Simulation summary

According to B3LYP, rock-salt YS (Fm-3m) has a Debye temperature of 346 K. In the lab, YS (Fm-3m) shows a Debye temperature of 387 K (NaCl structure, from elastic constants).

According to revPBE, B2 PtSc (Pm-3m, #221) has a formation energy of -1.21 eV/atom. In the lab, PtSc (Pm-3m) shows a formation enthalpy of -209.6 kJ/mol.

According to an optimally tuned hybrid with spin-orbit coupling, cubic perovskite potassium tantalate (r2SCAN-optimized structure) has a theoretical least direct gap of 4.50 eV. As measured, it has a smallest direct gap of 4.35 eV (single crystal, spectroscopic ellipsometry).

At the DFT (PBE) level, Sm-211 (BaCuO5Sm2) shows a static dielectric constant of 25.3. When it is measured, the static permittivity is 16.5 (ceramic, microwave frequency).

At the DFT (PBEsol) level, As2Na2OTi2 (I4/mmm, #139) shows a spin moment of Ti of 0.22 μB.

According to PBE+D3, PrNi5 (P6/mmm) (remark: 4f moments left out) has a spin moment of Ni of 0.37 μB.

According to optB86b-vdW, the Er-Au compound ErAu2 (I4/mmm, #139) has a formation energy of -0.93 eV/atom.

At the optB86b-vdW level, half-Heusler MnNiSb (F-43m) shows a volume of 16.8 Å³/atom. As measured, MnNiSb (F-43m) has a volume of 17.23 Å³/atom (diffraction).

According to DFT (PBE), Ag2RbS4Sb (P3_221, #154) has a volume of 27.7 Å³/atom. When Ag2RbS4Sb (P3221) is measured, the volume is 26.49 Å³/atom (diffraction).

According to DFT (PBE), γ-TiAl (P4/mmm) has a spin moment of Ti of 0.00 μB.

According to r2SCAN+D3, PbCuAsS3 (Pmn21) (remark: of the electrons alone, at long wavelengths) has a refractive index of 2.96 and a birefringence of 0.0969.

According to AM05, chalcopyrite copper gallium diselenide (I-42d, #122) has a longitudinal speed of sound of 4.43 km/s, a transverse speed of sound of 2.37 km/s and a Debye temperature of 280 K. Measurements on it find a Debye temperature of 280 K (chalcopyrite).

According to B3LYP, fluorite-type CoSi2 (Fm-3m) has a volume of 12.8 Å³/atom. Experimentally, CoSi2 (Fm-3m) has a volume of 12.87 Å³/atom (diffraction).

According to PBE+D3, 1T-titanium disulfide has a lattice constant a of 3.361 Å and a lattice constant c of 5.526 Å. Measurements on it find a = 3.405, c = 5.699 Å (1T).

At the DFT-LDA level, rock-salt europium selenide (Fm-3m, #225) (remark: without LO-TO splitting) shows a highest zone-center phonon of 160 cm-1. Experiment gives EuSe (Fm-3m) a zone-centre TO phonon of 130 cm⁻¹ (cubic, 4.2 K, Raman scattering).

At the r2SCAN+D4 level, the Ti-Au compound TiAu2 (I4/mmm, #139) shows a lattice constant a of 3.423 Å and a lattice constant c of 8.563 Å. Experiment gives it a = 3.419, c = 8.514 Å (C11b).